{"formula": "Ge3 Mn4 Ru2 Ti3", "sg": "I4/mmm, No. 139", "xc": "r2SCAN", "shear modulus [GPa]": 63, "Young's modulus [GPa]": 164}
{"formula": "Fe3 O12 Sc5", "sg": "P-6m2, No. 187", "xc": "r2SCAN", "shear modulus [GPa]": 78, "Young's modulus [GPa]": 205}
{"formula": "Al1 Li1 N4 W2", "sg": "Pnnm, No. 58", "xc": "r2SCAN", "shear modulus [GPa]": 220, "Young's modulus [GPa]": 527}
{"formula": "Ru4 Si3 V1", "sg": "Im-3m, No. 229", "xc": "r2SCAN", "shear modulus [GPa]": 141, "Young's modulus [GPa]": 364}
{"formula": "Mn1 Re3 Ti2 W10", "sg": "R-3m, No. 166", "xc": "r2SCAN", "shear modulus [GPa]": 140, "Young's modulus [GPa]": 361}
{"formula": "Li2 N1 Ni1", "sg": "P-3m1, No. 164", "xc": "r2SCAN", "shear modulus [GPa]": 43, "Young's modulus [GPa]": 110}
{"formula": "hexagonal nickel monoselenide", "sg": "P6₃/mmc, No. 194", "xc": "r²SCAN+rVV10", "shear modulus [GPa]": 44, "Young's modulus [GPa]": 115}
{"formula": "D019 Co₃Pt", "xc": "r2SCAN", "shear modulus [GPa]": 97, "Young's modulus [GPa]": 256}
{"formula": "Al2 O4 V1", "sg": "Pma2, No. 28", "xc": "r²SCAN+U", "shear modulus [GPa]": 111, "Young's modulus [GPa]": 284}
{"formula": "Be4BP", "sg": "Pnma", "xc": "r2SCAN", "shear modulus [GPa]": 105, "Young's modulus [GPa]": 244}
{"formula": "Mn1 O3 Po1", "sg": "Pnma, No. 62", "xc": "r²SCAN+U", "shear modulus [GPa]": 51, "Young's modulus [GPa]": 132}
{"formula": "Ni3 Pd13 Te2", "sg": "P321, No. 150", "xc": "r2SCAN", "shear modulus [GPa]": 34, "Young's modulus [GPa]": 95}
{"formula": "zinc gallium sulfide (ZnGa₂S₄)", "sg": "Fd-3m, No. 227", "xc": "PBEsol", "shear modulus [GPa]": 38, "Young's modulus [GPa]": 100}
{"formula": "FeCo2", "sg": "P-3m1", "xc": "r2SCAN", "shear modulus [GPa]": 116, "Young's modulus [GPa]": 292}
{"formula": "D1a WNi₄", "xc": "r2SCAN", "shear modulus [GPa]": 106, "Young's modulus [GPa]": 279, "expt.": "WNi4 (alloy, Fm-3m): Young's modulus 253 GPa (film, nanoindentation)"}
{"formula": "Al3 H1 O5", "sg": "Cc, No. 9", "xc": "r2SCAN", "shear modulus [GPa]": 149, "Young's modulus [GPa]": 361}
{"formula": "As1 Cr1 Rh1", "sg": "P-62m, No. 189", "xc": "r2SCAN", "shear modulus [GPa]": 67, "Young's modulus [GPa]": 177}
{"formula": "N3 Nb2 V1", "sg": "P-6m2, No. 187", "xc": "r2SCAN", "shear modulus [GPa]": 205, "Young's modulus [GPa]": 503}
{"formula": "Fe1 O3 Rh1", "sg": "R3m, No. 160", "xc": "r²SCAN+U", "shear modulus [GPa]": 85, "Young's modulus [GPa]": 226}
{"formula": "Cu1 Ir3 O8", "sg": "Immm, No. 71", "xc": "r2SCAN", "shear modulus [GPa]": 88.7, "Young's modulus [GPa]": 238}
{"formula": "corundum diiridium trioxide", "xc": "r2SCAN", "shear modulus [GPa]": 102.7, "Young's modulus [GPa]": 273}
{"formula": "B18 Hf8 Mn1", "sg": "R-3m, No. 166", "xc": "r2SCAN", "shear modulus [GPa]": 237, "Young's modulus [GPa]": 537}
{"formula": "Ba1 Cr1 O3", "sg": "P4/mbm, No. 127", "xc": "r2SCAN", "shear modulus [GPa]": 118, "Young's modulus [GPa]": 287}
{"formula": "Fe2 Ga1 Ge2 La2 Si1", "sg": "P1, No. 1", "xc": "r2SCAN", "shear modulus [GPa]": 59, "Young's modulus [GPa]": 145}
{"formula": "As4 Hg1 Zn1", "sg": "P1, No. 1", "xc": "r²SCAN+rVV10", "shear modulus [GPa]": 26, "Young's modulus [GPa]": 68}
{"formula": "Co8 Hf2 Sn3 Ti3", "sg": "Pm-3m, No. 221", "xc": "r2SCAN", "shear modulus [GPa]": 91, "Young's modulus [GPa]": 230}
{"formula": "Cu1 Mg3 Ni2 O6", "sg": "Cm, No. 8", "xc": "r²SCAN+U", "shear modulus [GPa]": 107, "Young's modulus [GPa]": 268}
{"formula": "Mo1 Si1 W4", "sg": "P4/nmm, No. 129", "xc": "r2SCAN", "shear modulus [GPa]": 165.6, "Young's modulus [GPa]": 418}
{"formula": "perovskite sodium nickel trifluoride", "xc": "r2SCAN", "shear modulus [GPa]": 39, "Young's modulus [GPa]": 101}
{"formula": "FeS", "sg": "Cmc21", "xc": "r²SCAN+rVV10", "shear modulus [GPa]": 37, "Young's modulus [GPa]": 99}
{"formula": "Ti5MoAl2", "sg": "Amm2", "xc": "r2SCAN", "shear modulus [GPa]": 56.7, "Young's modulus [GPa]": 148}
{"formula": "Ga1 O3 Tl1", "sg": "R-3, No. 148", "xc": "r2SCAN", "shear modulus [GPa]": 55, "Young's modulus [GPa]": 149}